Q: What does PBEsol give for ordered In0.8Ga0.2Te0.6Se0.4 (space group No. 166)?
A: The cell volume per atom is 26.3 Å^3/atom.

Q: What does PBEsol give for Pd2Ni2Zn3 (space group No. 166)?
A: The cell volume per atom is 12.7 Å^3/atom.

Task: estimate the PET-OMAD-S (machine-learned potential) result for InAl2P3 (space group Cc).
Answer: cell volume per atom 21.9 Å^3/atom

Task: estimate the r2SCAN result for zinc-blende ScN (space group No. 216).
Answer: cell volume per atom 14.5 Å^3/atom
Measurements on ScN (Fm-3m) find a volume of 10.94 Å³/atom (diffraction).

Q: What does r2SCAN give for ScPt3Al2 (space group No. 194)?
A: The cell volume per atom is 15.9 Å^3/atom.

Task: estimate the PET-MAD-S 1.6 (machine-learned potential) result for InGa3BNP4 (space group No. 8).
Answer: cell volume per atom 17.3 Å^3/atom

Task: estimate the SOGGA result for Sr2SbBr (space group No. 141).
Answer: cell volume per atom 34.5 Å^3/atom

Q: What does rev-vdW-DF2 give for Sb3AsP12 (space group R3m)?
A: The cell volume per atom is 21.4 Å^3/atom.

Task: estimate the r2SCAN result for MnFeCo3Ni3 (space group No. 12) (remark: doubtful).
Answer: cell volume per atom 11.2 Å^3/atom

Q: What does r2SCAN+SOC give for ZrS (space group No. 109)?
A: The cell volume per atom is 17.9 Å^3/atom.
Experimentally, ZrS (P4/nmm) has a volume of 19.88 Å³/atom (diffraction).

Q: What does PBEsol give for LaYRu2Pb2Si2 (space group P-1)?
A: The cell volume per atom is 21.2 Å^3/atom.

Task: estimate the PBEsol result for ordered Nb2MoSi1.5Ge0.5 (space group No. 38).
Answer: cell volume per atom 15.3 Å^3/atom

Q: What does PBEsol give for NiPdSe2 (space group No. 58)?
A: The cell volume per atom is 16.5 Å^3/atom.

Q: What does PBEsol give for epsilon-Ti2N (space group P42/mnm)?
A: The cell volume per atom is 12.0 Å^3/atom.
Experiment gives it a volume of 12.37 Å³/atom (diffraction).

Q: What does HSEsol give for BaRuRhP2 (space group I-4m2)?
A: The cell volume per atom is 19.2 Å^3/atom.

Q: What does r2SCAN give for SnO (space group No. 19)?
A: The cell volume per atom is 19.7 Å^3/atom.
In experiments on SnO (P4/nmm), the volume is 17.48 Å³/atom (diffraction).

Task: estimate the r2SCAN result for TaRh2Al (space group P4/mmm).
Answer: cell volume per atom 14.4 Å^3/atom

Task: estimate the r2SCAN result for MgZr2N (space group No. 160).
Answer: cell volume per atom 18.2 Å^3/atom

Task: estimate the r2SCAN result for BaPtIn3 (space group P4/nmm).
Answer: cell volume per atom 27.0 Å^3/atom

Q: What does r2SCAN+D3(BJ) give for Al3PAs2 (space group No. 186)?
A: The cell volume per atom is 21.8 Å^3/atom.

Q: What does PET-OMat-S (machine-learned potential) give for Ti6Sn2Pt (space group No. 189)?
A: The cell volume per atom is 18.3 Å^3/atom.

Task: estimate the MACE-MPA-0 (machine-learned potential) result for ScGaAl2O6 (space group No. 164).
Answer: cell volume per atom 10.3 Å^3/atom

Q: What does r2SCAN give for Ta2Nb2Pt5 (space group No. 71)?
A: The cell volume per atom is 16.3 Å^3/atom.

Q: What does r2SCAN+D3(BJ) give for TiMo2S5Se (space group Cm)?
A: The cell volume per atom is 18.5 Å^3/atom.